Simulation summary

## Rb2PbO3 (Pnma)
MACE-MPA-0+D3(BJ) (machine-learned potential) results
volume: 20.4 Å³/atom
measured: volume 20.16 Å³/atom (diffraction)

## monoclinic Tl5F3Br2 (#12), (010) slab, 6.4 Å thick film
HSE06 results
conduction band minimum below the vacuum level: 2.69 eV

## monoclinic ordered AgAlS0.5Se1.5 (#5)
SCAN0 results
calculated largest spacing between adjacent energy levels near the Fermi level: 3.456 eV
calculated gap between the highest occupied and lowest unoccupied levels: 3.456 eV

## tetragonal Pt2AgSe4 (#141), S at the Se position (S_Se), 1-in-16 replacement
r²SCAN results
average DOS within approximately ±0.4 eV of the Fermi level: 0.463 states/eV per atom

## hexagonal titanium digermanide (#180)
rVV10 results
calculated E_g: 0.00 eV
measured: TiGe2 (Fddd): band gap 0 eV (metallic, no gap)

## Pt4Ni5 (I4/mmm), (100) surface, 11.7 Å film
r²SCAN results
average nearest-neighbor distance: 2.479 Å
slab thickness between the outermost nuclei: 10.47 Å
min. internuclear distance: 2.364 Å

## tetragonal Ti5Ru4Rh (#123), (110) slab, 8.6 Å thick film
optB88-vdW results
remark: doubtful: it includes the strain energy of another functional's geometry
specific surface energy: 2.58 J/m^2

## YFeF6 (C2/m)
SCAN+rVV10 results
remark: doubtful: it includes the strain energy of another functional's geometry
ΔE_f: -3.45 eV/atom

## trigonal ordered Sr0.5Ca0.5Si2 (#164), Cd at the Ca position (Cd_Ca), 1-in-4 replacement
WC results
remark: doubtful: it includes the strain energy of another functional's geometry
energy of substitution: 2.36 eV

## tetragonal NbWMo3 (#107), (100) slab, 9.5 Å thick film
r²SCAN+SOC results
average DOS within approximately ±0.2 eV of the Fermi level: 0.877 states/eV per atom

## tetragonal Pt2PdNi6 (#136), Zn at the Pd position (Zn_Pd), 1-in-4 replacement
PBEsol results
average DOS within approximately ±0.4 eV of the Fermi level: 1.429 states/eV per atom
spin polarisation in the vicinity of the Fermi level: -53.79 %
largest atomic spin magnetic moment: 0.738 μB

## orthorhombic K7TaAs4 (#31), neutral Kr in an interstitial position (Kr_i), 24-atom cell, chemical potentials of the pure elements
BEEF-vdW results
remark: doubtful: it includes the strain energy of another functional's geometry
energy of formation: 1.64 eV

## CaYRh2 (P4/mmm)
r²SCAN+D3(BJ)-ATM results
average DOS within approximately ±0.2 eV of the Fermi level: 0.351 states/eV per atom
Fermi-surface average of v_F: 8.119 10⁵ m/s

## AgIn5Sb (I4mm), (100) surface, 4.9 Å film
HSE06 results
remark: doubtful
average DOS within approximately ±0.2 eV of the Fermi level: 0.288 states/eV per atom

## InCuGa2O4 (P-1), Br substituting for O (site 2 of 4), 1 in 16
MACE-MPA-0 (machine-learned potential) results
energy of substitution: 2.07 eV

## orthorhombic Y2PdAuAl4 (#38), neutral missing Y atom (v_Y) (next to 10 Al, 2 Au, 3 Pd and 2 Y), 32-atom cell, chemical potentials of the pure elements
PET-OMat-S (machine-learned potential) results
energy of formation: 2.78 eV